DFT results

PBEsol predicts that Y₅ScGa₂O₂ [Amm2] ([010], [100] shear strain component = +1.5%) has a calculated band gap of 0.00 eV. r2SCAN+D3(BJ) predicts that C₆H₁₀Cl₄N₄Ni [P-1] (constrained to the C₆H₁₀Cl₄N₄Pt lattice) has a calculated band gap of 1.30 eV. r2SCAN predicts that ordered Ge₂.₅Si₁.₅C₃ [Cm] (-2% biaxial strain parallel to (001)) has a N(E) within ~0.4 eV of E_F of 0.097 states/eV per atom and a ⟨σ_∥⟩ (tension positive) of -6.523 GPa. PBEsol gives RuRhCo₆ [Pmm2] a N(E) within ~0.2 eV of E_F of 1.133 states/eV per atom, a spin polarization near the Fermi level of -10.36 % and a largest single-site spin moment (m_max) of 1.636 μB. r2SCAN predicts that NbVReMoB₄ [Amm2] has a volume per atom of 10.1 Å3/atom. Experimentally, YTaN2O (alloy, Pnma) has a band gap of 2.1 eV (diffuse reflectance). DD-RSH-CAM gives YTaN₂O [Fmmm] a calculated minimum direct band gap of 1.841 eV. LDA gives NiTa₂Cl₁₂ [P-1] (-3.6% uniaxial strain parallel to [100]) a calculated band gap of 0.71 eV. r2SCAN predicts that Ta₂P₂SO [P-1] has a calculated band gap of 0.00 eV. r2SCAN gives MnFe₂Zn₃ [Cmmm] a N(E) within ~0.2 eV of E_F of 0.479 states/eV per atom, a spin polarization near the Fermi level of -49.93 % and a largest single-site spin moment (m_max) of 3.318 μB. PBEsol gives Mn₃Fe₄Co [P2/m] (under 15 GPa) an a of 2.348 Å, a cell parameter along the b axis of 3.882 Å, a lattice parameter c of 8.924 Å, a theoretical density of 9.161 g/cm^3, a mean nearest-neighbour distance of 2.338 Å and a distance from cobalt to the closest atom in its first coordination shell of 2.348 Å. optB88-vdW gives ScIrCoGe [F-43m] (under 15 GPa) a N(E) within ~0.2 eV of E_F of 0.329 states/eV per atom, an average v_F of 4.268 10⁵ m/s, a spin polarization near the Fermi level of 80.35 % and a largest single-site spin moment (m_max) of 0.898 μB. LDA gives PdNi₄Cu₄In₃ [P3m1] a N(E) within ~0.4 eV of E_F of 0.540 states/eV per atom. PBEsol predicts that CaLaSe₂ [P4/mmm] has a N(E) within ~0.2 eV of E_F of 0.343 states/eV per atom, an average v_F of 7.025 10⁵ m/s, a shear modulus (VRH average) of 36.34 GPa, a VRH Young's modulus of 91.99 GPa, an elastic stiffness coefficient c11 of 111.8 GPa and an elastic stiffness coefficient c12 of 67.65 GPa. PBEsol gives FeCo₁₀Ni [Pmm2] (under 20 GPa) a magnetic moment of 1.48 Bohr magnetons per atom. optB88-vdW predicts that HgSbAs [R3m] (remark: doubtful: it includes the strain energy of another functional's geometry) has an E_form of 0.03 eV per atom. SCAN+rVV10 predicts that SrSi4O9 [C2] has a volume per atom of 10.8 Å3/atom.